Computed values

When Sr<sub>2</sub>AuAs (#225) is calculated with PET-OMat-S (machine-learned potential), the mean atomic volume is 28 Å³ per atom. In experiments on unstrained Cu3SbS4 (I-42m), the volume is 19.55 Å³/atom (diffraction). We ran SevenNet-l3i5 (machine-learned potential) on famatinite Cu<sub>3</sub>SbS<sub>4</sub> (under uniaxial strain of +1% in the [100] direction) and found that its mean atomic volume is 20 Å³ per atom. When TaPt<sub>8</sub> (#139) is calculated with DFT (PBEsol), the mean atomic volume is 15 Å³ per atom. When beta-PtI2 (P21/c) is calculated with DFT (PBEsol), the mean atomic volume is 32 Å³ per atom. We ran r2SCAN meta-GGA on Lu<sub>2</sub>S (#129) and found that its mean atomic volume is 23 Å³ per atom. We ran HSE06 hybrid DFT on K2CaH3F (Immm) and found that its mean atomic volume is 20 Å³ per atom. We ran PET-MAD-S 1.6 (machine-learned potential) on ordered Ba<sub>0.5</sub>Sr<sub>0.5</sub>S<sub>0.5</sub>Te<sub>0.5</sub> (#160) and found that its mean atomic volume is 35 Å³ per atom. Experiment gives BaAg2As2 (I4/mmm) a volume of 23.02 Å³/atom (295 K, diffraction). When BaAg<sub>2</sub>As<sub>2</sub> (#123) is calculated with HSE06 hybrid DFT, the mean atomic volume is 24 Å³ per atom. When InAlN2 (R3m) (+3% biaxial strain in the (10-10) plane) is calculated with DFT (PBEsol), the mean atomic volume is 13 Å³ per atom. We ran HSE06 hybrid DFT on Ba<sub>2</sub>Ni<sub>2</sub>In (#166) and found that its mean atomic volume is 34 Å³ per atom. We ran r2SCAN meta-GGA on NaYSSe (#160) and found that its mean atomic volume is 24 Å³ per atom. We ran HSEsol+SOC on Ti2Mo (Cmcm) and found that its mean atomic volume is 16 Å³ per atom. We ran r²SCAN+SOC on AgPdSn2 (P4/mmm) and found that its mean atomic volume is 20 Å³ per atom. When CsLuScF<sub>7</sub> (#38) is calculated with DFT (PBEsol), the mean atomic volume is 16 Å³ per atom. We ran BEEF-vdW on Fe<sub>3</sub>GaPb<sub>2</sub> (#191) and found that its mean atomic volume is 19 Å³ per atom. We ran HISS on CoGe<sub>2</sub> (#225) and found that its mean atomic volume is 14 Å³ per atom. In experiments on FeGa2S4 (P-3m1), the volume is 19.91 Å³/atom (diffraction). We ran rVV10 on FeGa<sub>2</sub>S<sub>4</sub> (#164) and found that its mean atomic volume is 19 Å³ per atom. We ran BEEF-vdW on LaZnAl<sub>3</sub> (#119) and found that its mean atomic volume is 21 Å³ per atom. We ran OFR2 on RhPSe (#198) and found that its mean atomic volume is 16 Å³ per atom. We ran DFT (PBEsol) on MoCu<sub>2</sub> (#139) and found that its mean atomic volume is 13 Å³ per atom. In the lab, ZrNCl (R-3m) shows a volume of 17.29 Å³/atom (diffraction). When alpha-ZrNCl is calculated with DFT-LDA, the mean atomic volume is 19 Å³ per atom. We ran vdW-DF3-opt1 on V<sub>3</sub>Pd<sub>2</sub> (#139) and found that its mean atomic volume is 14 Å³ per atom. When ordered GeS<sub>1.25</sub>Te<sub>0.75</sub> (#156) is calculated with rVV10, the mean atomic volume is 24 Å³ per atom. When Hf<sub>2</sub>ZnN (#166) (+2.4% biaxial strain parallel to (0001)) is calculated with r²SCAN+D3(BJ)-ATM, the mean atomic volume is 16 Å³ per atom.